| formula | symmetry | system | method | remark | result | lab value |
|---|---|---|---|---|---|---|
| sodium orthogermanate | P-1 | - | PET-OMAD-S (machine-learned potential) | - | V/N 13.7 Å^3/atom | - |
| delta-tantalum mononitride | Fm-3m | - | LAK | - | bulk modulus B 332 GPa | TaN (phase not stated): bulk modulus = 288 GPa |
| Hg2TeS | P-4m2 | using the Cd2TeS cell parameters | PET-OMat-S (machine-learned potential) | - | frequency of the lowest Γ-point optical mode (negative values denote imaginary frequencies) 14.34 cm-1 | - |
| CdZnSe2 | Cm | -2.4% biaxial strain parallel to (001) | GLLB-SC | - | theoretical minimum direct band gap 1.734 eV | unstrained CdZnSe2 (alloy, F-43m): band gap = 2.1 eV (experimental value quoted from Adachi's 2009 compilation) |
| Cs2LiBiCl6 | P4/mmm | - | HSE06@PBE | - | theoretical bandgap energy 2.05 eV | - |
| tetragonal rutile stannic oxide | - | +2% biaxial strain parallel to (001) | PBE+D3(BJ) | - | total energy per atom referenced to zero strain 8.348 meV/atom; mean in-plane normal stress in the tension-positive convention 5.307 GPa | - |
| sodium chromite | C2/m | -3% biaxial strain parallel to (001) | mBJ | - | directional harmonic mean hole mass ⟨1/mh*⟩⁻¹ 3.073 m_0; maximum spin magnetic moment on a single atom 2.707 μB | - |
| Ti2PtNiSi2 | Pmn21 | +0.75% biaxial strain in the (010) plane | rev-vdW-DF2 | - | average DOS within approximately ±0.4 eV of the Fermi level 0.492 states/eV per atom | - |
| MgSe | P63mc | - | PBE | - | static k value 7.3 | - |
| TiCuAl2 | P4/mmm | - | PBEsol | - | bulk modulus B 125 GPa | - |
| GeSi4C5 | I-4m2 | -1.2% strain applied along the [110] axis | r2SCAN+D3(BJ) | - | directional harmonic mean hole mass ⟨1/mh*⟩⁻¹ 0.455 m_0; total energy per atom referenced to zero strain 1.590 meV/atom; axial stress under uniaxial loading (tensile positive) -3.988 GPa | - |
| β-magnesium dichloride | - | - | LDA | - | frequency of the lowest Γ-point optical mode (negative values denote imaginary frequencies) 164.9 cm-1 | - |
| hafnium titanate | Pc | -1% biaxial strain parallel to (001) | PBE | - | V/N 10.9 Å^3/atom | - |
| BiSb3SeTe5 | Imm2 | +1.5% biaxial strain in (001), no Poisson relaxation | vdW-DF-cx | - | average DOS within approximately ±0.2 eV of the Fermi level 0.574 states/eV per atom | - |
| rutile-type calcium bromide | - | under 3 GPa | r2SCAN | - | cell length a 6.616 Å; unit cell dimension c 4.257 Å; crystal density 3.563 g/cm3; average distance from each atom to its closest neighbor 2.809 Å; minimum first-shell distance around Ca 2.809 Å; longest Ca bond length in the first coordination shell 2.832 Å | CaBr2 (Pnnm) at ambient pressure: density = 3.353 g/cm³ (given as specific gravity) |
| Al2AsSb | P3m1 | - | PET-OMat-S (machine-learned potential) | - | G_Hill 32.05 GPa; Young's modulus (Voigt–Reuss–Hill average) 81.02 GPa; single-crystal elastic constant C11 103.4 GPa; single-crystal elastic constant C12 38.51 GPa; single-crystal elastic constant C13 28.59 GPa; single-crystal elastic constant C33 116.7 GPa | - |
| Ni7Si4 | P-6m2 | - | PET-OMat-S (machine-learned potential) | - | bulk modulus B 191 GPa | - |
| Ti2V3MoN6 | P3m1 | - | PBE | - | average DOS within approximately ±0.4 eV of the Fermi level 0.693 states/eV per atom | - |
| In3GaSe4 | P3m1 | -0.5% biaxial strain parallel to (11-20) | PBE+D3(BJ) | - | theoretical minimum direct band gap 0.312 eV | - |
| ZrSi2O6 | C2 | - | PBE | - | V/N 15.9 Å^3/atom | - |
| SnSi3CGe3 | R3m | - | r2SCAN | - | formation energy 0.29 eV atom⁻¹ | - |
| wurtzite aluminium phosphide | - | +2% biaxial strain in (0001), no Poisson relaxation | revPBE+D3(BJ) | - | frequency of the lowest Γ-point optical mode (negative values denote imaginary frequencies) 100.2 cm-1; average high-frequency dielectric constant 8.068 | unstrained AlP (F-43m): electronic permittivity = 7.54 |
| MnPS3 | C2/m | +5.4% shear strain between [010] and [100] | rev-vdW-DF2 | - | magnetic moment 0.00 μ_B/atom | - |
| Zn3HgTe4 | Amm2 | Imm2-type ordering | Stillinger-Weber (force field) | - | V/N 29.6 Å^3/atom | - |
| half-Heusler TiPtSn | F-43m | - | PBE | - | frequency of the lowest Γ-point optical mode (negative values denote imaginary frequencies) 176.2 cm-1; average high-frequency dielectric constant 20.64; directionally averaged long-wavelength refractive index 4.543; ne − no 0.000 | - |
| Te | Pmma | - | r2SCAN | - | crystal density 6.467 g/cm3; average distance from each atom to its closest neighbor 3.071 Å; cell length a 9.110 Å; b 3.175 Å; unit cell dimension c 4.531 Å; smallest separation between any tellurium atom and another atom 3.071 Å | Te (hexagonal-rhombohedral, metallic, P3121): density = 6.24 g/cm³ |
| MgGeNAs | P3m1 | using the MgGeNSb cell parameters | HSE06 | - | theoretical bandgap energy 1.46 eV | - |
| Pb3Si5 | Pmm2 | - | r2SCAN+SOC | - | average DOS within approximately ±0.2 eV of the Fermi level 0.216 states/eV per atom | - |
| Cd3ZnS2Se2 | Cm | - | MACE-MPA-0 (machine-learned potential) | - | V/N 26.6 Å^3/atom | - |
| Cd2SSe | P-4m2 | +1% strain applied along the [100] axis | PBE | without LO-TO splitting | top zone-centre optical mode 233 cm-1 | - |
| Sn3CdSe4 | C2/m | - | rev-vdW-DF2 | - | crystal density 6.124 g/cm3; average distance from each atom to its closest neighbor 2.747 Å; cell length a 5.967 Å; b 5.915 Å; unit cell dimension c 24.23 Å; ∠(a, c) of the conventional cell 95.79 deg | - |
| HgZnSeTe | R3m | -3% biaxial strain parallel to (10-10) | r2SCAN+rVV10 | - | V/N 27.7 Å^3/atom | - |